MACE-MPA-0 (machine-learned potential) run on In2O3 (space group Pbcn) finished: volume = 13 Å³/atom; vs observed: In2O3 (R-3c): volume = 12.61 Å³/atom (diffraction)
MACE-MPA-0 (machine-learned potential) run on Pb2HfSnO6 (space group P4mm) finished: volume = 14 Å³/atom
PBE+D3(BJ) run on AsSbSe2Te (space group R3m) finished: volume = 26 Å³/atom
LDA run on ordered Sb4Te1.5Se1.5 (space group C2/m) finished: volume = 29 Å³/atom